Task: estimate the HSE06@PBE result for NaLaSn2O6 (I-42m) (+2% equibiaxial strain in (110)).
Answer: computed band gap 3.3 eV

Q: What does LDA give for MgHgS2 (R3m) (-2.4% uniaxial strain along [11-20], other dimensions held)?
A: The computed band gap is 0.7 eV.

Q: What does r2SCAN+D3(BJ) give for α-cesium lead triiodide?
A: The hole mass (harmonic mean over directions) is 0.145 m_e.

Task: estimate the optB88-vdW result for a sheet of PbSnO2 (+1% uniaxial strain in its plane, at right angles to a shortest lattice vector).
Answer: ionization energy 4.8 eV

Task: estimate the r2SCAN result for Sr2PbNbO6 (P4/mmm).
Answer: volume 15 Å³ per atom

Experimentally, AlTaO4 (C2/m) has a volume of 11.73 Å³/atom (diffraction).
Task: estimate the WC result for aluminum tantalate (Cmmm).
Answer: volume 10 Å³ per atom

Q: What does WC give for Ti4O5 (I4/m) (at 3 GPa)?
A: The density of states within about 0.2 eV of the Fermi level is 0.434 states/eV per atom.

Q: What does MACE-MPA-0 (machine-learned potential) give for PdFe2Pt4Ni5 (Pmm2)?
A: The formation energy is -0.1 eV per atom.

Task: estimate the optB86b-vdW result for Hf3Mo3C2N4 (P3m1).
Answer: formation energy -0.8 eV per atom

Q: What does r2SCAN give for GeGa3SbSe7 (P3m1)?
A: The density of states within about 0.4 eV of the Fermi level is 0.152 states/eV per atom.

Task: estimate the SevenNet-0 (machine-learned potential) result for LiLa3In4 (I4mm).
Answer: lowest optical phonon at the zone centre (negative if imaginary) 34.37 cm⁻¹

Task: estimate the PBE+D3(BJ) result for Sb4S3Te3 (C2/m) (-0.75% equibiaxial strain in (100)).
Answer: energy relative to the unstrained cell 0.804 meV/atom and mean in-plane stress, positive in tension -0.598 GPa